{"compound": "InSiTe₃", "space_group": "P-31m, No. 162", "system": "two-dimensional crystal, N = 2 layers", "method": "DFT (LDA)", "calculated band gap [eV]": 0.59}
{"compound": "LaAg2Zn2", "system": "(100) film, about 8 Å thick (on the ordered crystal's own axes), with Au for the outermost Ag", "method": "DFT-HSE06", "calculated band gap [eV]": 0.00}
{"compound": "Pd₈Sn(110) slab", "space_group": "I4/mmm, No. 139", "system": "5.9 Å thick layer", "method": "DFT-HSE06", "calculated band gap [eV]": 0.00}
{"compound": "Mg3ZnO4", "space_group": "Imm2", "method": "DFT-HSE06", "calculated band gap [eV]": 4.22}
{"compound": "CoSnTi", "space_group": "Pnma, No. 62", "method": "optPBE-vdW", "calculated band gap [eV]": 0.00}
{"compound": "Cs2VF4", "space_group": "I4/mmm", "method": "DFT-HSE06", "remark": "not the ground state", "calculated band gap [eV]": 3.18}
{"compound": "Au₉Ti(010) slab", "space_group": "C2/m, No. 12", "system": "4.0 Å thick layer", "method": "HSEsol", "calculated band gap [eV]": 0.00}
{"compound": "HfScZn₂(110) slab", "space_group": "P4/mmm, No. 123", "system": "4.6 Å thick layer", "method": "DFT-PBEsol", "calculated band gap [eV]": 0.00}
{"compound": "GaAl4P2Sb3", "space_group": "Cm", "system": "(010) surface, 8.3 Å film", "method": "r2SCAN+rVV10", "calculated band gap [eV]": 1.13}
{"compound": "Fe2AlB2", "space_group": "P4/mbm", "system": "(101) surface, 8.8 Å film", "method": "DFT-r2SCAN", "calculated band gap [eV]": 0.00, "measured": "bulk Fe2AlB2 (Cmmm): band gap 0 eV (metallic, no gap)"}
{"compound": "CNNaS(110) slab", "space_group": "Pnma, No. 62", "system": "9.6 Å thick layer", "method": "DFT-HSE06", "calculated band gap [eV]": 4.27}
{"compound": "Ga₃PdSr₂(11-20) slab", "space_group": "P-6m2, No. 187", "system": "8.7 Å thick layer", "method": "DFT-r2SCAN", "calculated band gap [eV]": 0.00}
{"compound": "C₃Mo₂Ta₂(001) slab", "space_group": "C2/m, No. 12", "system": "5.2 Å thick layer", "method": "DFT-HSE06", "calculated band gap [eV]": 0.00}
{"compound": "In2Ga3P4As", "space_group": "Imm2", "system": "(100) surface, 8.0 Å film", "method": "HISS", "calculated band gap [eV]": 1.97}
{"compound": "CuIn₂Ni₂", "space_group": "P3m1, No. 156", "method": "DFT (LDA)", "calculated band gap [eV]": 0.00}
{"compound": "rock-salt GaP(001) slab", "system": "12.7 Å thick layer", "method": "PBEsol+D3(BJ)", "calculated band gap [eV]": 0.00, "measured": "bulk GaP (phase not stated): band gap 2.26 eV (near room temperature)"}